Crystal & Symmetry & Functional & Mean atomic volume [Å^3/atom] & observed \\
\hline
Ga1 I12 Sc7 & R-3, No. 148 & r²SCAN+rVV10 & 32.2 & - \\
Al3 Nd1 Ni2 & P6/mmm, No. 191 & DFT (r2SCAN) & 16.3 & - \\
Bi1 Sr6 Zn2 & Immm, No. 71 & DFT (r2SCAN) & 38.6 & - \\
K1 Rb1 S1 Se2 Si1 & C2/m, No. 12 & r²SCAN+rVV10 & 30.5 & - \\
Br5 I2 Mn1 & I4, No. 79 & r²SCAN+rVV10 & 33.2 & - \\
Ca1 Ga1 Ge1 Pd2 & P4/nmm, No. 129 & DFT (r2SCAN) & 18.7 & - \\
P4 Sr1 & P2₁/c, No. 14 & r²SCAN+rVV10 & 25.1 & - \\
Al4 Mn3 Ni1 & Pmmm, No. 47 & DFT (r2SCAN) & 13.2 & - \\
At4 Cs5 H1 & I4, No. 79 & r²SCAN+rVV10 & 54.6 & - \\
Sc2Zr2SbAs & I4mm & DFT (r2SCAN) & 21.5 & - \\
Co1 P1 Y1 & I4₁md, No. 109 & DFT (r2SCAN) & 16.7 & - \\
Pt2 Ru1 Y5 & Pbam, No. 55 & DFT (r2SCAN) & 24.4 & - \\
Cs1 K1 O1 Se2 Si1 & P-1, No. 2 & r²SCAN+rVV10 & 29.1 & - \\
C₁₄H₁₅NO & Pc, No. 7 & r²SCAN+rVV10 & 8.6 & - \\
Nb5Pd4Au & P4/mmm & DFT (r2SCAN) & 16.3 & - \\
Al3 Au5 Sr2 & Ibam, No. 72 & DFT (r2SCAN) & 21.6 & - \\
Al4 Ba2 Si1 Zn3 & P-4m2, No. 115 & DFT (r2SCAN) & 22.1 & - \\
K1 N3 O11 Pu1 & C2/c, No. 15 & DFT (r2SCAN) & 14.1 & - \\
BaPd5Si2 & Immm & DFT (r2SCAN) & 18.1 & - \\
Al3 La1 Ru2 & Cmcm, No. 63 & DFT (r2SCAN) & 18.6 & - \\
Mg2Rh5ZnSi2 & P4/mbm & DFT (r2SCAN) & 14.5 & - \\
beta-Ba(OH)₂ & - & DFT (r2SCAN) & 12.4 & volume = 12.37 Å³/atom (100 K, diffraction) \\
Sc5 Se4 Zn1 & I4/m, No. 87 & DFT (r2SCAN) & 20.4 & - \\
As1 P1 Sc3 & Pmmn, No. 59 & DFT (r2SCAN) & 20.0 & - \\